DFT results

Task: estimate the r2SCAN+rVV10 result for aluminum monoselenide (AlSe) in R3m.
Answer: density ρ 3.52 g cm⁻³, energy relative to the most stable decomposition products 7 meV per atom and E_coh 4.04 eV/atom

Task: estimate the r2SCAN+U result for Cs2NaCrCl6 in Fm-3m.
Answer: maximum atomic magnetic moment μ_max 2.75 μB, magnetic polarization J 0.00 T and energy gain of the FM state over the most stable alternative spin configuration -1 meV per magnetic atom

Q: What does PBE give for Ba2P7Cl in P21/m?
A: The atomic volume is 26.2 Å3/atom.
Experimentally, it has a volume of 25.27 Å³/atom (diffraction).

Task: estimate the HSE06 result for Tl2Ag2ICl3 in Fmm2.
Answer: calculated band-gap energy 2.43 eV

Q: What does r2SCAN give for ordered Cs0.5Na0.5VO3 in P-1?
A: The shear modulus μ is 11 GPa and the modulus of elasticity in tension is 28 GPa.

Task: estimate the r2SCAN+U result for Fe2GaVO6 in R3.
Answer: maximum atomic magnetic moment μ_max 3.94 μB, magnetic polarization J 0.93 T and energy gain of the FM state over the most stable alternative spin configuration -118 meV per magnetic atom

Q: What does r2SCAN give for KMgNiF7 in P-1?
A: The ΔHf is -2.64 eV/atom.

Task: estimate the PBE result for ZnMn2FeF8 in Immm.
Answer: density ρ 4.10 g cm⁻³, energy relative to the most stable decomposition products 17 meV per atom and E_coh 4.14 eV/atom

Q: What does r2SCAN give for BaRh2Sb2 in I4/mmm (no spin)?
A: The compression modulus is 65 GPa.

Task: estimate the r2SCAN result for Ba2Au in Pnma.
Answer: net spin moment 0.00 μ_B/atom

Task: estimate the HSE06 result for MgCuAs in Pnma.
Answer: calculated Eg (direct) 0.59 eV, density ρ 5.49 g cm⁻³ and energy relative to the most stable decomposition products -57 meV per atom

Q: What does r2SCAN give for Lu2MgZr4O12 in P1?
A: The ΔHf is -3.66 eV/atom.